DFT results

With HSE06, we obtain for AlSiCN in Pmn2$_{1}$, #31 a calculated VBM–CBM gap of 4.0 eV. Calculations on BaLa$_{3}$Ru$_{7}$IrB$_{8}$ in P-1, #2 with r²SCAN yield a calculated density of 8.34 g/cm^3, an energy relative to competing phases of 25 meV/atom and an electronic DOS g(E$_{F}$) of 0.37 per eV per atom. Calculations on the (111) surface of NdB3C3 in Pm-3n with r²SCAN (remark: 4f levels left out) yield an ionisation energy of 3.2 eV. Calculations on BaSc$_{31}$S$_{32}$ in P4/mmm, #123 with r²SCAN yield a net magnetic moment μ of 0.0 μ_B/atom. Calculations on HfZr$_{2}$O$_{6}$ (110) in Pbca, #61 with r²SCAN yield a surface energy γ of 1.6 J m⁻². With r²SCAN, we obtain for Pt2Zn5Al in P4/mmm a shear modulus G of 70 GPa and a modulus of elasticity of 183 GPa. With r²SCAN+rVV10, we obtain for Bi3O4I in P4/mmm a ΔE$_{f}$ of -1.3 eV per atom. Calculations on Cs$_{9}$Ag$_{3}$Sb$_{2}$I$_{6}$ in R-3m, #166 with HSE06 yield a calculated VBM–CBM gap of 2.1 eV. With r²SCAN, we obtain for Li$_{13}$Zn$_{4}$N$_{7}$ in R3m, #160 a bulk elastic modulus of 78 GPa. With r²SCAN, we obtain for Co$_{2}$Ru in Cmcm, #63 an atomic volume of 12 Å^3/atom. Calculations on Cd$_{14}$SnTe$_{16}$ (211) in I-42m, #121 with r²SCAN+rVV10 (remark: may be polar) yield a surface energy γ of 0.5 J m⁻². With an estimate of Ce³⁺'s light (r²SCAN+U ΔSCF and a learned potential's force constants), we obtain for CaAl2ON2 in Cmc21 an estimated Stokes shift for trivalent cerium of 0.40 eV and an estimated bandwidth of each component of the Ce³⁺ emission doublet at 300 K of 259 meV.